Computed values

Formula  Space group  Functional  Remark  Result  expt.
BGa3P4  Pmm2, no. 25  HSE06 hybrid DFT  -  volume 17.9 Å³ per atom  -
Mg2Pb3S5  R-3m  MACE-MPA-0 (machine-learned potential)  without LO-TO splitting  highest zone-center phonon frequency 328 cm⁻¹  -
Cd2Hg4S3Se3  P1, no. 1  MACE-MPA-0+D3(BJ) (machine-learned potential)  -  transverse speed of sound in a polycrystal 1.294 km/s; elastic Debye temperature 144.3 K  -
AuCu3-type Pd3Y  -  HSE06 hybrid DFT  -  density of states within about 0.2 eV of the Fermi level 0.234 states/eV per atom; mean Fermi velocity 8.021 10⁵ m/s  -
CuSnZr  P63mc, no. 186  PET-OMat-S (machine-learned potential)  -  volume 19.0 Å³ per atom  -
CaH6Mg2  P4/mmm, no. 123  DFT-LDA  -  volume 11.2 Å³ per atom  -
OSiSr3  Imma, no. 74  DFT-LDA  -  volume 23.9 Å³ per atom  OSiSr3 (Pnma): volume = 25.54 Å³/atom (diffraction)
ordered HgS0.75Te0.25  P-4m2, no. 115  DFT-LDA  doubtful: it includes the strain energy of another functional's geometry  formation energy -0.22 eV per atom  -
Br2IK2Na  Immm, no. 71  DFT (PBEsol)  -  mean electronic relative permittivity 2.881; long-wavelength refractive index (mean over directions) 1.697  -
V3P  Pm-3n  RPA@r²SCAN  -  formation energy -0.62 eV per atom  -
PbS6Si2Sn  P312, no. 149  r²SCAN+rVV10  -  hole mass (harmonic mean over directions) 1.387 m_e  -
molybdenum diphosphide  Cmc21, no. 36  HSE12s  -  lowest optical phonon at the zone centre (negative if imaginary) 227.2 cm⁻¹  -